DFT results

- Mo₂Cr₂₁B₆ (Fm3̄m): DFT (PBE) highest spin magnetic moment among all atomic sites 0.800 μ_B
- TaNb₃As₂Bi₂ (Pmm2), under uniaxial strain of +1.5% in the [001] direction: MACE-MPA-0 (machine-learned potential) strain energy 1.005 meV/atom, uniaxial normal stress (compression negative) 1.048 GPa
- cubic calcium titanate, under 1.5 GPa: DFT (PBEsol) (remark: doubtful) hole effective mass (harmonic mean over directions) 1.122 m₀
- Mo (P63/mmc): MACE-MPA-0 (machine-learned potential) volume 16 Å³/atom [experimental value: Mo (Im-3m): volume = 15.59 Å³/atom (diffraction)]
- CsCl-type IrAl, under 2 GPa: optB88-vdW Fermi velocity averaged over the Fermi surface 3.781 10⁵ m/s
- nickel oxide (NiO) (R3̄m), under biaxial strain of +3% in the (0001) plane: BLYP highest spin magnetic moment among all atomic sites 1.344 μ_B [experimental value: unstrained NiO (rhombohedral, R-3m): ordered moment = 2 μB (for Ni, neutron diffraction)]
- CuGa2Al3O8 (P1): MACE-MPA-0 (machine-learned potential) (remark: doubtful; without LO-TO splitting) maximum zone-center phonon frequency (no LO-TO splitting) 751 cm⁻¹
- B1 niobium carbide: optB88-vdW bulk modulus 295 GPa [experimental value: bulk modulus = 320 GPa (298 K, isothermal)]